DFT results

Crystal & Space group & Case & measured & Theory & Atomic volume [Å^3/atom] \\
\hline
NbF4 & I4/mmm & +2% uniaxial strain along [100] & - & vdW-DF2 & 14.3 \\
Zn₅SnSi & P4/mmm & - & - & r2SCAN & 17.4 \\
BeCd₃S₄ & I-42m & - & - & PET-OMAD-S (machine-learned potential) & 21.5 \\
Be₃ZnS₂Se₂ & R3m & -1.5% (0001) biaxial strain & - & TM & 16.4 \\
NaBaSF & P4/nmm & uniaxial strain ∥ [001]: +1.2% & - & r2SCAN & 22.7 \\
NaAg4Br5 & I4/mmm & - & - & PBEsol & 23.3 \\
NiMoO₃ & R-3 & +1% (0001) biaxial strain & - & r2SCAN & 10.3 \\
SnGe4 & R3m & at 1.5 GPa & - & BLYP & 27.5 \\
ordered Mg₀.₅Hg₀.₅S & R3m & - & - & PET-OMAD-S (machine-learned potential) & 23.9 \\
Ba2CoAl & R3m & - & - & PET-OMat-S (machine-learned potential) & 36.6 \\
MgSbO₃ & R-3 & - & - & PBEsol & 12.4 \\
Ta₂NbC₃ & Immm & - & - & PBEsol & 11.0 \\
Nb2Co & I4/mmm & - & - & PET-OMat-S (machine-learned potential) & 15.7 \\
omega-Nb & P6/mmm & - & Nb (Im-3m): volume 17.98 Å³/atom (diffraction) & PET-OMAD-S (machine-learned potential) & 17.9 \\
MgZrGa₂ & P4/mmm & - & - & SOGGA & 17.4 \\
double perovskite Ba₂YSbO₆ & - & - & - & HSE06 & 14.9 \\
Pt₅Cu & P4/mmm & - & - & MS-PBEl & 14.3 \\
Li₂ScGaTe₄ & I-4 & - & - & PBEsol & 31.1 \\
HfPtNiGa & F-43m & - & - & r2SCAN & 15.2 \\
ordered Sc₃Ta₀.₅Nb₀.₅O & Fm-3m & - & - & optB88-vdW & 17.2 \\
Ta3NbW2Mo2 & Pmm2 & - & - & PET-OMat-S (machine-learned potential) & 17.0 \\
Rb₂HfCl₂I₄ & C2/m & uniaxial strain ∥ [100]: +1% & - & HSEsol & 37.3 \\
MgHgBeS₃ & Imm2 & -3% (001) biaxial strain & - & LDA & 19.3 \\
InAl₂PAs₂ & I-4m2 & - & - & GFN1-xTB (tight binding) & 23.3 \\